Computed values

Formula	Symmetry	System	measured	Method	Remark	Result
Hf3N2	R3m	-	-	SevenNet-0 (machine-learned potential)	-	cell volume per atom 14.4 Å3/atom
CoRu15Ge8Si8	P1	-	-	DFT-PBE	-	largest atomic spin magnetic moment 0.810 μB
MgGeN2	P3m1	(11-20) surface plane, 9.7 Å film	MgGeN2 (Pna21): band gap 4.28 eV (film, optical transmittance)	hybrid DFT (HSE06)	-	calculated Eg (direct) 1.905 eV
AlGaCl6	C2	-	-	PBE+D3(BJ)	-	mean bond length at the Al site for 6-fold coordination 2.332 Å; mean bond length at the Ga site for 6-fold coordination 2.382 Å
Ta2WCN2	Amm2	(010) surface, 18.4 Å film	-	DFT-PBE	-	N(E) within ~0.2 eV of EF 0.340 states/eV per atom
Pd2In2Bi	P3m1	substitutional Pb impurity at the In site (Pb_{In}) (site 4 of 4), 25% Pb	-	DFT (r2SCAN)	-	N(E) within ~0.4 eV of EF 0.423 states/eV per atom
galena (PbS)	-	(110) surface plane, 12.5 Å film	PbS (Fm-3m): electron affinity 4.6 eV (300 K)	DFT-PBEsol	-	EA 3.58 eV
MgZn2O3	P3m1	(11-20) surface, 8.2 Å film	-	PBE+D3(BJ)	doubtful: it includes the strain energy of another functional's geometry	surface energy σ 1.32 J/m²